[DFT-HSE06] ZnAgPS4 (I-4): calculated band gap = 3.56 eV; vs observed: ZnAgPS4 (phase not stated): band gap 2.76 eV
[GW (G0W0 from HSE06)] Ge3TeSe2 (P21/m): calculated band gap = 0.62 eV
[r2SCAN+rVV10] RhCaBa2 (Immm): calculated band gap = 0.00 eV
[DFT-HSE06] ZnAlBS4 (I-4): calculated band gap = 4.08 eV
[DFT-HSE06] Cu3MnP4O16 (Pm): calculated band gap = 1.03 eV
[DFT-HSE06] CuFrF5 (Immm): calculated band gap = 2.50 eV
[DFT-HSE06] Nb2O3 (niobium(III) oxide) (R-3): calculated band gap = 0.49 eV
[DFT-r2SCAN] La3TeO9B (P6_3): calculated band gap = 4.32 eV
[DFT-r2SCAN] AlTi4C2Se (P-6m2): calculated band gap = 0.00 eV
[DFT-HSE06] ordered Na0.5Li0.5PuS2 (Cmcm): calculated band gap = 2.00 eV
[DFT-HSE06] CaSrNBr (R3m): calculated band gap = 3.23 eV
[DFT-HSE06] Cs3CrH6 (Fm-3m): calculated band gap = 4.41 eV
[DFT-HSE06] BaAgSF (P4/nmm): calculated band gap = 2.52 eV
[DFT-HSE06] vacancy-ordered double perovskite cesium tellurium bromide: calculated band gap = 2.51 eV; vs observed: optical gap 2.2 eV (optical)
[DFT-HSE06] Sr2CaMnO6 (Pm): calculated band gap = 0.27 eV
[DFT-HSE06] RaTiAs2O8 (C2/m): calculated band gap = 4.41 eV
[DFT-HSE06] CdRbCs2H5 (I4/mcm): calculated band gap = 3.49 eV
[DFT-HSE06] C19H11Cl2MnN3 (P-1): calculated band gap = 2.50 eV
[DFT-HSE06] Sr6CoC2N7 (P2_12_12): calculated band gap = 2.33 eV
[DFT-HSE06] CuIrK2H6 (P-3m1): calculated band gap = 3.15 eV
[DFT-HSE06] Rb2Be(SO4)2·2H2O (P21/c): calculated band gap = 6.99 eV
[r2SCAN+U] K3CoF6 (potassium hexafluorocobaltate(III)) (C2/m): calculated band gap = 2.57 eV
[DFT-HSE06] Sn2InBa2 (C2/m): calculated band gap = 0.00 eV
[DFT-HSE06] CaGe2VO7 (C2): calculated band gap = 3.16 eV